Simulation summary

hexagonal tantalum niobium vanadium nitride TaNbVN3 (space group P-6); GGA-PBEsol; resistivity at 300 K: 22.3 μΩ cm
rhombohedral strontium palladium chloride SrPdCl6 (space group R-3m); PBEsol+DMFT; calculated band gap: 1.56 eV
rhombohedral cadmium scandium sulfide CdScS2 (space group R-3m), on the lattice of MgScS2; PET-OMAD-S (machine-learned potential) (remark: without LO-TO splitting); highest zone-center phonon frequency: 330 cm⁻¹
orthorhombic intermetallic CaAu3Ga2 (space group Cmmm); GGA-PBEsol; volume: 19.0 Å³ per atom
calcium oxide CaO, -1.6% uniaxial strain along [110]; GGA-PBEsol; volume: 13.5 Å³ per atom [experiment: unstrained CaO (Fm-3m): volume = 13.92 Å³/atom (298 K, diffraction)]
rhombohedral intermetallic SrMgZn2 (space group R3m); r2SCAN+D3(BJ); density of states within about 0.2 eV of the Fermi level: 0.499 states/eV per atom; mean Fermi velocity: 6.242 10⁵ m/s
scheelite LuNbO4 (space group I41/a); GGA-PBEsol; mean electronic relative permittivity: 5.042; long-wavelength refractive index (mean over directions): 2.245; birefringence (extraordinary less ordinary index): -0.078
rhombohedral intermetallic Ag5Sn (space group R32), on the lattice of Pd5Sn; DFT-LDA; density of states within about 0.2 eV of the Fermi level: 0.239 states/eV per atom
monoclinic S5Sr6Te (space group C2/m), on the lattice of Ba6S5Te; GW (G0W0 from r2SCAN); calculated smallest direct gap: 4.006 eV
monoclinic intermetallic HfTa2Nb2 (space group C2/m); HSE06 hybrid DFT; lowest optical phonon at the zone centre (negative if imaginary): 27.07 cm⁻¹
tetragonal intermetallic Pt4NiAu (space group P4/mmm); MACE-MPA-0 (machine-learned potential); volume: 15.3 Å³ per atom
orthorhombic ordered Hg0.4Cd0.6S0.2Se0.8 (space group Imm2); r2SCAN meta-GGA; elastic Debye temperature: 168.6 K
trigonal ordered MoS0.5Te1.5 (space group P-3m1), -2% biaxial strain in the (0001) plane; r2SCAN+rVV10; calculated band gap: 0.00 eV
tetragonal CuF2O2Pb2 (space group I4/mmm); GGA-PBEsol; lowest optical phonon at the zone centre (negative if imaginary): -42.93 cm⁻¹
tetragonal ordered In0.2Ga0.8P (space group I-4m2); evGW@r2SCAN; calculated smallest direct gap: 2.340 eV
LaScCu2 (space group Fm-3m); HISS (remark: doubtful); mean Fermi velocity: 4.729 10⁵ m/s
orthorhombic ordered Mg0.5Cd0.25Zn0.25Te0.5Se0.5 (space group Pmm2); r2SCAN+D3(BJ)-ATM; volume: 28.8 Å³ per atom
monoclinic ordered Mg0.25Hg0.75S0.5Te0.5 (space group Pm), +0.8% biaxial strain in the (001) plane; GGA-PBEsol; energy relative to the unstrained cell: 0.703 meV/atom; mean in-plane stress, positive in tension: 0.483 GPa
NiSnGe (space group F-43m); AM05; volume: 17.5 Å³ per atom
monoclinic intermetallic CaCu2Sn2 (space group C2/m), -1.5% uniaxial strain along [001]; r2SCAN meta-GGA; longest distance from Ca to its first shell of neighbours: 3.855 Å; mean transverse strain: 0.519 %
orthorhombic Ag3AlGa2Li3Sc3 (space group Imm2); GGA-PBEsol; transverse speed of sound in a polycrystal: 2.976 km/s; elastic Debye temperature: 388.8 K
trigonal hafnium zirconium arsenide Hf2Zr2As (space group P-3m1); HSE06 hybrid DFT (remark: without LO-TO splitting); highest zone-center phonon frequency: 254 cm⁻¹
Au2Ag8InSb (space group C2/m), at 10 GPa; GGA-PBEsol; lowest optical phonon at the zone centre (negative if imaginary): 62.82 cm⁻¹
triclinic rubidium thallium indium selenide RbTlIn2Se2 (space group P-1); GGA-PBEsol; mean distance from Tl to its 14 nearest neighbours: 3.718 Å